* C6H6N4O2 in P-1, +2% (100) biaxial strain: rVV10 (remark: doubtful) average electron effective mass 2.40 mₑ
* PS3F in Pc: r²SCAN+D3(BJ) calculated minimum direct band gap 2.497 eV
* KBaTa2O6 in Fm-3m: MACE-MPA-0 (machine-learned potential) (remark: without LO-TO splitting) highest phonon wavenumber at q = 0 (without LO–TO splitting) 698 cm⁻¹
* CsLaTa2O6 in Fm-3m: SCAN heat of formation -2.9 eV atom⁻¹
* NpSi2 in C2/c, +1.5% (001) biaxial strain: DFT-PBEsol magnetization M 0.0 μ_B/atom
* C4H8N2O3 in P21, under 1 GPa: vdW-DF3-opt1 hole effective mass mh* harmonically averaged over directions 2.358 mₑ
* CuAlF4 in P-43m, under 2 GPa: B3LYP calculated band-gap energy 2.6 eV
* NbFeAs in P-62m: DFT-PBEsol (remark: not the ground state) ρ_calc 9.025 g/cm^3, mean nearest-neighbor separation 2.448 Å, length of lattice vector a 6.195 Å, c 3.714 Å, mean bond length between the Fe site and its 4 nearest neighbours 2.392 Å
* In2SnF6 in C2/m: RS-DDH lowest photon energy hν with α ≥ 10 μm⁻¹ 3.937 eV, reflectivity at 589 nm 9.369 %, index of refraction at 589 nm 1.882, optical constant k at λ = 589 nm 0.000, index of refraction at 193 nm 1.302, optical constant k at λ = 193 nm 0.584
* C4H3BrN2 in P21/c, under 4 GPa: HSE06+D3(BJ) calculated band-gap energy 4.2 eV
* CoPt2 in I4/mmm: MACE-MPA-0 (machine-learned potential) heat of formation -0.1 eV atom⁻¹
* Cs2VCl5Br in I4mm: DFT-HSE06 calculated band-gap energy 0.0 eV
* Ba2In7Sn in P-4m2, -1.5% uniaxial strain along [110]: DFT-PBEsol E_strain 1.079 meV atom⁻¹, applied uniaxial stress (σ > 0 for tension) -0.765 GPa
* Pb7SSe5Te in R3m, uniaxial strain ε = +1.5% along [0001]: DFT-PBEsol E_strain 0.932 meV atom⁻¹, applied uniaxial stress (σ > 0 for tension) 0.719 GPa
* Cs2Rh2NiS4 in Cmme, -0.8% (001) biaxial strain: DFT-HSE06 maximum first-shell Cs–neighbour separation r_max 4.130 Å
* NaCuMnSe2 in Cm: DFT-PBEsol (remark: doubtful) hole effective mass mh* harmonically averaged over directions 0.346 mₑ
* NbSn2PtTe8 in P2/m: HSE06+D3(BJ) calculated band-gap energy 0.0 eV
* C14 TiCr2, -2.25% (10-10) biaxial strain: DFT-r2SCAN mean atomic volume 13 Å3/atom; vs experimental value: unstrained TiCr2 (P63/mmc): volume = 14.05 Å³/atom (diffraction)
* RbGeCl3 in Cmcm: DFT-PBEsol polycrystalline longitudinal sound velocity 3.604 km s⁻¹, transverse elastic wave velocity in the polycrystal 1.933 km s⁻¹, θD from the mean sound velocity 215.3 K
* Cd2Y3 in P4/mmm, under 6 GPa: DFT-HSE06 DOS near EF (about ±0.2 eV) 0.658 states/eV per atom
* C6H2Cl2O4 in P21/c: r²SCAN+D3(BJ) mean atomic volume 12 Å3/atom; vs experimental value: volume = 12.31 Å³/atom (100 K, diffraction)
* Mn3Rh in P-4m2, shear strain of +3.6% between the [001] and [110] directions: DFT-r2SCAN DOS near EF (about ±0.4 eV) 0.641 states/eV per atom, largest on-site spin moment 3.331 μB; vs experimental value: unstrained Mn3Rh (cubic, Pm-3m): ordered moment = 3.5 μB (for Mn, 4.2 K)
* Ba2CoPtN in P4/mmm, under 6 GPa: HISS mean atomic volume 22 Å3/atom
* BaLa5S8 in I-4: PET-OMat-S (machine-learned potential) frequency of the lowest Γ-point optical mode (negative values denote imaginary frequencies) 63.49 cm⁻¹
* HfPtVS6 in P312, on the lattice of HfZrVS6: r²SCAN+D3(BJ) DOS spin polarization near EF 97.19 %, largest on-site spin moment 1.270 μB
* Sc3Cu2Zn in P4/mmm: SG4 DOS near EF (about ±0.2 eV) 0.737 states/eV per atom
* La3YBiSb3 in Amm2: GAM mean atomic volume 36 Å3/atom
* NbW3S4Se4 in P-6m2, -3% (0001) biaxial strain, out-of-plane dimension fixed: TM DOS near EF (about ±0.4 eV) 0.263 states/eV per atom
* FeCo9Ni2 in P3m1: EAM (force field) (remark: without LO-TO splitting) highest phonon wavenumber at q = 0 (without LO–TO splitting) 317 cm⁻¹
* Ti4N3 in I4/mmm: DFT-PBEsol heat of formation -1.7 eV atom⁻¹
* RaPdCl6 in R-3m: DFT-PBEsol θD from the mean sound velocity 176.1 K
* Y3Ni3Cd2N2 in R-3m: DFT-r2SCAN ρ_calc 6.924 g/cm^3, mean nearest-neighbor separation 2.214 Å, length of lattice vector a 6.568 Å, c 26.79 Å, mean first-shell distance at the Cd site 2.646 Å